Formula	Symmetry	Case	experimental value	Theory	Remark	Result
kesterite Cu2ZnGeS4	I-4	Pd substituting for Cu (site 1 of 2), 1 in 8	undoped Cu2ZnGeS4 (I-4): band gap = 2.11 eV (10 K, optical transmission)	DFT-HSE06	doubtful	calculated maximum gap around the Fermi energy 1.048 eV; cell spin magnetic moment 1 μB; maximum site-projected spin moment 0.483 μB
AgP2ScSe6	P-31c	isolated sheet, 3 layers	-	TASK	doubtful: the cell may not be fully relaxed	VBM depth below vacuum 5.9 eV
Br3Cu2Rb	Cmcm	I_Br (4-fold site), 1 in 12	-	DFT-PBEsol	-	substitution energy 0.2 eV
AlGaN3Sc	P63mc	C_N (next to 3 Al and 1 Sc), 1 in 18	-	DFT-HSE06	-	calculated occupied-unoccupied gap 2.062 eV; cell spin magnetic moment 1 μB; maximum site-projected spin moment 0.522 μB
Ge3Ir4La2Zn	P-4m2	H_i^{×}, 30-atom cell	-	HISS	-	mean density of states in a window of roughly ±0.4 eV centred on EF 0.399 states/eV per atom
Ca2Pd4Ga3Si	P-4m2	Pt substituting for Pd (site 1 of 3), 25% Pt	-	optB88-vdW	-	mean density of states in a window of roughly ±0.4 eV centred on EF 0.500 states/eV per atom
AlCo6Ta	P-6m2	-	-	r2SCAN+rVV10	-	mean density of states in a window of roughly ±0.4 eV centred on EF 0.963 states/eV per atom; spin polarisation in the vicinity of the Fermi level -66.97 %; maximum site-projected spin moment 1.364 μB
CdMg4ZnTe6	Cm	-	-	SevenNet-l3i5+D3(BJ) (machine-learned potential)	-	atomic volume 33 Å^3/atom
CoNb2Rh	C2/m	-	-	DFT-r2SCAN	-	mean density of states in a window of roughly ±0.4 eV centred on EF 0.975 states/eV per atom
La4Pd3PtP2As2O4	Fmm2	-	-	DFT-HSE06	doubtful: it includes the strain energy of another functional's geometry	formation energy per atom -2.1 eV atom⁻¹
AgPt5	P4/mmm	V_Ag^{×}, 24-atom cell	-	MS0	-	mean density of states in a window of roughly ±0.4 eV centred on EF 1.274 states/eV per atom
B2 AlIr	-	Mg_Al, 1 in 16	-	DFT-r2SCAN	-	cell parameter a 2.996 Å; average distance from the dopant site to its 8 nearest neighbors 2.635 Å; relative change in volume per atom 0.268 %
Pd3Pt4	Immm	(010) face, 5.9 Å film	-	HISS	-	calculated energy gap 0.0 eV
AgIn4SbSe8	R3m	neutral Se vacancy (next to 3 In and 1 Sb), 28-atom cell, from the pure elements	-	DFT-r2SCAN	-	E_f 1.3 eV
Ag2GeHgSeTe3	Cm	(010) face, 13.3 Å film	-	DFT-HSE06	-	EA 4.6 eV
B2BiFO4	P32	Ge_B (next to 1 F and 3 O), 1 in 6	-	r2SCAN+D3(BJ)	-	cell spin magnetic moment 1 μB; maximum site-projected spin moment 0.148 μB
AgIn12Mg3	P4/mmm	Ga_In (site 2 of 5), 4.17% Ga	-	DFT-r2SCAN	-	cell parameter a 4.578 Å; length of lattice vector c 18.15 Å; average distance from the dopant site to its 12 nearest neighbors 3.141 Å; relative change in volume per atom -0.858 %
In2La6NO	Fm-3m	V_La^{×}, 40-atom cell, from the pure elements	-	DFT-PBEsol	doubtful	E_f 2.4 eV
Ga9Mg2Zn	P4/mmm	-	-	DFT-r2SCAN	-	cell parameter a 4.117 Å; length of lattice vector c 12.36 Å
Hf2S3Se3Zr	Cm	-	-	SevenNet-0+D3(BJ) (machine-learned potential)	-	Hill shear modulus 19.40 GPa; polycrystalline Young's modulus (Hill) 48.96 GPa; maximum zone-centre vibrational frequency of the computational cell 309.1 1/cm; E_mix (ref. ZrHf2Se6 and ZrHf2S6, both P-31m) -0.274 meV atom⁻¹; ν_VRH 0.262
GeNZr3	Cmcm	Hf_Zr (14-fold site), 1 in 18	-	r2SCAN+SOC	-	mean density of states in a window of roughly ±0.4 eV centred on EF 0.427 states/eV per atom
Nb2Se	-	(100) film, about 14 Å thick, with V for the outermost Nb	-	DFT-HSE06	-	vacuum work function 3.9 eV
B2PSb	R3m	Si_Sb, 1 in 7	-	r2SCAN-L	-	calculated maximum gap around the Fermi energy 0.456 eV; calculated occupied-unoccupied gap 0.000 eV
TaMoCo4	C2/m	neutral Mo-on-Co antisite (site 1 of 3), 36-atom cell	-	DFT-r2SCAN	-	average nearest-neighbor outward relaxation at the defect site 0.044 Å; largest displacement magnitude among host-lattice atoms 0.077 Å
As3B2In2P	Cm	(010) face, 5.6 Å film	-	HSE12s	-	calculated Eg (direct) 0.622 eV
cubic nickelous oxide	-	Au_Ni, 6.25% Au	-	DFT-r2SCAN	not the ground state	cell spin magnetic moment 29 μB; maximum site-projected spin moment 1.699 μB
Al2Co3Cu	P3m1	-	-	PET-OMat-S (machine-learned potential)	without LO-TO splitting	ω_max(Γ) 334 1/cm
ordered HfAs0.5P0.5	R-3m	Ta_Hf, 1 in 32	-	DFT-r2SCAN	-	mean density of states in a window of roughly ±0.4 eV centred on EF 0.385 states/eV per atom
Ag4BiSn	F-43m	H_i^{×}, 24-atom cell, from the pure elements	-	r2SCAN+SOC	doubtful: it includes the strain energy of another functional's geometry	E_f 0.5 eV
Pb6S5	C2/m	Tl_Pb (site 2 of 2), 1 in 18	-	DFT-HSE06	-	calculated maximum gap around the Fermi energy 0.361 eV; calculated occupied-unoccupied gap 0.000 eV
Y6BiSe5	C2/m	neutral N interstitial, 36-atom cell, from the pure elements	-	r2SCAN+SOC	doubtful: it includes the strain energy of another functional's geometry	E_f -1.8 eV
Pt4Sn	I4/m	-	-	r2SCAN+SOC	-	mean density of states in a window of roughly ±0.2 eV centred on EF 0.650 states/eV per atom